Within r²SCAN, LuMo$_3$B$_8$ (No. 191) is found to have a shear modulus of 189 GPa and a modulus of elasticity of 461 GPa. In experiments on MnF2 (P42/mnm), the shear modulus is 30 GPa (single crystal, Voigt-Reuss-Hill average of measured single-crystal constants). MnF$_2$ (manganese difluoride) (No. 60) was studied in r²SCAN+U, where its shear modulus equals 26 GPa and its modulus of elasticity equals 69 GPa. Within r²SCAN, CoO(OH) (cobalt oxide hydroxide) (No. 31) (no spin) is found to have a shear modulus of 152 GPa and a modulus of elasticity of 372 GPa. Ba$_2$Ca$_3$Si$_7$ (No. 189) was studied in r²SCAN, where its shear modulus equals 37 GPa and its modulus of elasticity equals 92 GPa. Lu$_2$ThS$_4$ (No. 65) was studied in r²SCAN, where its shear modulus equals 43 GPa and its modulus of elasticity equals 107 GPa. Within r²SCAN, KZnGe (No. 194) is found to have a shear modulus of 15 GPa and a modulus of elasticity of 38 GPa. Within r²SCAN, GdZnSn$_2$ (No. 129) is found to have a shear modulus of 38.3 GPa and a modulus of elasticity of 96 GPa. Within r²SCAN, ScInF6 (No. 148) is found to have a shear modulus of 23 GPa and a modulus of elasticity of 43 GPa. Within r²SCAN+rVV10, Tl3SrInTe3 (No. 42) is found to have a shear modulus of 15 GPa and a modulus of elasticity of 40 GPa. Within r²SCAN, NiPtSi (P4/nmm) is found to have a shear modulus of 77.7 GPa and a modulus of elasticity of 209 GPa. Within r²SCAN+rVV10, CaSnO2F2 (P21/c) is found to have a shear modulus of 50 GPa and a modulus of elasticity of 132 GPa. Within r²SCAN+rVV10, hexagonal beryllium nitride is found to have a shear modulus of 190 GPa and a modulus of elasticity of 445 GPa. Within r²SCAN+rVV10, CeHg$_2$F$_8$ (No. 121) is found to have a shear modulus of 13 GPa and a modulus of elasticity of 39 GPa. Within r²SCAN, Co$_2$Fe$_2$As$_3$S$_5$ (No. 1) is found to have a shear modulus of 114.9 GPa and a modulus of elasticity of 270 GPa. Within r²SCAN, YPd2Sn (Fm-3m) is found to have a shear modulus of 21 GPa and a modulus of elasticity of 59 GPa. Within r²SCAN, CuBe$_4$Al (No. 166) is found to have a shear modulus of 120 GPa and a modulus of elasticity of 276 GPa. Within GGA-PBE, Sc2RuB6 (P2/m) is found to have a shear modulus of 172 GPa and a modulus of elasticity of 408 GPa. YNi2Ge2 (I4/mmm) was studied in r²SCAN, where its shear modulus equals 55 GPa and its modulus of elasticity equals 145 GPa. delafossite palladium cobaltate was studied in r²SCAN, where its shear modulus equals 97 GPa and its modulus of elasticity equals 254 GPa. CrBe$_3$ (No. 221) was studied in r²SCAN, where its shear modulus equals 146 GPa and its modulus of elasticity equals 339 GPa. Li$_2$PdGeO$_4$ (No. 129) (no spin) was studied in r²SCAN, where its shear modulus equals 39 GPa and its modulus of elasticity equals 101 GPa. Within r²SCAN, La$_2$CdBi$_4$ (No. 115) (no spin) is found to have a shear modulus of 23 GPa and a modulus of elasticity of 59 GPa. TiPtSi (No. 62) was studied in r²SCAN, where its shear modulus equals 104.9 GPa and its modulus of elasticity equals 269 GPa. double perovskite Ba$_2$DySbO$_6$ was studied in GGA-PBE, where its shear modulus equals 77 GPa and its modulus of elasticity equals 194 GPa.